Simulation summary

At the r²SCAN level, IrRh (#47) (uniaxially strained by -1% along [001]) shows a longest distance from Rh to its first shell of neighbours of 2.710 Å and a mean transverse strain of 0.234 %.

According to r²SCAN, TaOTe (Cmmm) has a formation energy of -1.28 eV per atom.

At the vdW-DF-cx level, TaSnPt2Te8 (#10) (biaxially strained by +1.5% in the (001) plane, cell otherwise fixed) shows a density of states within about 0.4 eV of the Fermi level of 0.568 states/eV per atom.

According to PET-OMat-S (machine-learned potential), SnSi6C7 (R3m) (-3% uniaxial strain along [1-100]) has a volume of 11.0 Å³ per atom.

At the GGA-PBE level, bismuth tantalate (#65) (starting from the P2/m structure) shows a volume of 14.5 Å³ per atom. Experimentally, BiTaO4 (Pnna) has a volume of 13.72 Å³/atom (diffraction).

According to GGA-PBE, Cd3CSe (#47) has a formation energy of 0.46 eV per atom.

According to SevenNet-l3i5+D3(BJ) (machine-learned potential), BC8 carbon (ε_biax = +2.4% in the (110) plane) has an energy relative to the unstrained cell of 16.89 meV/atom and a mean in-plane stress, positive in tension of 20.54 GPa.

According to GGA-PBEsol, Mg2H2GeO5 (#44) (applied [010]–[001] shear of +4.5%) has a mean distance to the nearest neighbour of 1.523 Å, a shortest distance from Ge to its first shell of neighbours of 1.741 Å and a longest distance from Ge to its first shell of neighbours of 1.791 Å.

According to GGA-PBEsol, YTaO4 (P-4m2) (remark: without LO-TO splitting) has a highest zone-center phonon frequency of 664 cm⁻¹. When YTaO4 (M fergusonite (monoclinic)) is measured, the highest zone-centre phonon is 825 cm⁻¹ (Raman-active modes only, Raman spectroscopy).

At the GGA-PBE level, Hf2ZrNbS8 (#164) (remark: doubtful: it includes the strain energy of another functional's geometry) shows a formation energy of -1.49 eV per atom.

According to GGA-PBE, GeSiO4 (#65) (ε = +1.5% along [100], all other strain components zero) has a calculated band gap of 2.56 eV.

At the MACE-MPA-0 (machine-learned potential) level, Ta2MoN3 (#189) shows a lowest optical phonon at the zone centre (negative if imaginary) of 41.51 cm⁻¹.

At the GGA-PBE level, PbSnGe2 (#160) shows a volume of 31.7 Å³ per atom.

According to PBE+U, Li2NiP2O7 (#74) has a volume of 12.3 Å³ per atom.

According to revPBE, Si6Ge5Sn (P3m1) (remark: doubtful: the gap is so narrow that the bands may be inverted) has a mean electron effective mass of 0.29 electron masses.

According to GGA-PBEsol, LaIrSi3 (#107) (biaxially strained by -2.25% in the (110) plane, cell otherwise fixed) has a lowest optical phonon at the zone centre (negative if imaginary) of 118.9 cm⁻¹.